stishovite (silica) (P4_2/mnm, #136), (110)-oriented surface, t_film = 8.9 Å | PBE+D3 | electron affinity χ: 4.37 eV; vs experimental value: SiO2 (amorphous): electron affinity 0.9 eV (298 K)
In2 N1 P1 (P-4m2, #115), As atom occupying a P lattice site, 1-in-8 replacement | PBE | computed ε(lowest unoccupied) − ε(highest occupied): 0.000 eV
C2 Ge1 Si4 Sn1 (Pm, #6) | PBE | formation energy per atom: 0.32 eV/atom
ilmenite sodium niobate | PBE | V/N: 13.3 A^3/atom; vs experimental value: volume 12.83 Å³/atom (diffraction)
Ge1 O8 Ti1 Zr2 (Cm, #8), N atom occupying an O lattice site (site 6 of 8), 12.5% N-doped | PBEsol | total spin moment m_s of the cell: 1 μB | maximum spin magnetic moment on a single atom: 0.481 μB
zinc tin nitride (ZnSnN2) (R3m, #160), (11-20)-oriented surface, t_film = 6.8 Å | HSE06 | computed energy gap: 0.88 eV
sulvanite Cu3VS4 (P-43m) | PBEsol | V/N: 18.8 A^3/atom; vs experimental value: volume 19.59 Å³/atom (diffraction)
Ge3 N8 Si3 (P-6, #174), C atom occupying a N lattice site (next to 3 Ge), 1-in-16 replacement | PBE (remark: doubtful) | total spin moment m_s of the cell: 1 μB
Ag2 Ba1 S4 Sn1(010) surface (I222, #23), t_film = 3.6 Å | HSEsol | ionization energy: 6.59 eV
Mo1 Te4 W1 (C2/m, #12) | rev-vdW-DF2 | cell parameter a: 28.82 Å | b lattice parameter: 3.536 Å | unit-cell parameter c: 6.125 Å | crystal density: 8.606 g/cm³ | average nearest-neighbour interatomic distance: 2.733 Å | cell angle beta (conventional cell): 102.3 degrees
Ga1 Gd1 Mg1 (P-62m, #189) | r²SCAN | D(E) averaged from about 0.4 eV below to about 0.4 eV above E_F: 0.338 states/eV per atom | spin polarisation near the Fermi level: 20.01 % | maximum spin magnetic moment on a single atom: 7.086 μB
Cl1 I1 Ni1 (R3m, #160) | HSE03 | maximum spin magnetic moment on a single atom: 1.537 μB
Li1 Mg1 Pt1 Sn1 (F-43m, #216) | PBEsol | D(E) averaged from about 0.4 eV below to about 0.4 eV above E_F: 0.260 states/eV per atom
rock-salt zirconium nitride (Fm-3m, #225), Nb atom occupying a Zr lattice site, 1-in-16 replacement | PBEsol | substitution energy: 1.53 eV
α-molybdenum digermanide(100) surface, t_film = 9.5 Å | PET-MAD-S 1.6 (machine-learned potential) | γ_surf: 1.72 J m-2
Hf2 O8 Si1 Sn1 (I-4m2, #119) | PBE | polycrystalline longitudinal elastic wave velocity v_l: 6.225 km s⁻¹ | polycrystalline transverse sound velocity: 2.922 km s⁻¹ | elastic Debye temperature θ_D: 425.7 K
SbTiNbO6 (P-1) | r²SCAN | computed largest gap near E_F: 2.567 eV | computed ε(lowest unoccupied) − ε(highest occupied): 2.567 eV
HfZr3N4 (P-1), neutral N vacancy (next to 1 Hf and 5 Zr), 32-atom cell, from the pure elements | PBEsol | E_form: 3.52 eV
Pd1 Pt1 Te4(001) surface (P2_1/c, #14), t_film = 13.3 Å | PBEsol | γ_surf: 0.40 J m-2
lead iodide (PbI2) (P4_2/mnm, #136), (001)-oriented surface, t_film = 9.5 Å | HSE06@PBE | ionization energy: 6.34 eV
Au2 K1 Rb1(110) surface (Fm-3m, #225), t_film = 14.5 Å | PBE | electron affinity χ: 2.94 eV
C1 Si3 (P3m1, #156), P atom occupying a C lattice site, 25% P-doped | PBE | cell parameter a: 3.569 Å | unit-cell parameter c: 5.884 Å | ⟨d⟩ from the doped site to its 4 NNs: 2.388 Å | per-atom volume change ΔV/V_0: 9.315 %
Na1 S1 Sc1 Te1(11-20) surface (R3m, #160), t_film = 6.0 Å | MS2 | electron affinity χ: 3.51 eV
Al5P2As3 (R3m), neutral P vacancy (site 1 of 2), 40-atom cell, from the pure elements | SevenNet-0+D3(BJ) (machine-learned potential) | E_form: 3.74 eV
Cu3 Ni5 (I4/mmm, #139) | PBE (remark: doubtful) | D(E) averaged from about 0.4 eV below to about 0.4 eV above E_F: 1.236 states/eV per atom | spin polarisation near the Fermi level: -40.90 %
cuprite cuprous oxide(111) surface, t_film = 9.8 Å | WC (remark: doubtful: it includes the strain energy of another functional's geometry) | γ_surf: 1.20 J m-2
In2 Se1 Te1 (Cm, #8), 2D sheet, 1-layer slab | HSE06@PBE (remark: doubtful) | ionization energy: 5.98 eV
TaMoN2 (P3m1) | PBE | D(E) averaged from about 0.4 eV below to about 0.4 eV above E_F: 0.313 states/eV per atom
silicon (Si) (Ia-3, #206), substitutional As, 1-in-32 replacement | r²SCAN | substitution energy: 0.30 eV
La1 Na1 Te2(10-10) surface (R-3m, #166), t_film = 6.6 Å | HSE06@PBE | computed energy gap: 2.18 eV
PbSn4 (I-4m2), (100) surface, 4.7 Å film | PBEsol | average nearest-neighbour interatomic distance: 2.972 Å | slab thickness between the outermost nuclei: 3.805 Å | min. internuclear distance: 2.917 Å
Janus PtSSe (P3m1, #156), 2D sheet, N = 2 layers | PBE (remark: doubtful) | ionization energy: 5.74 eV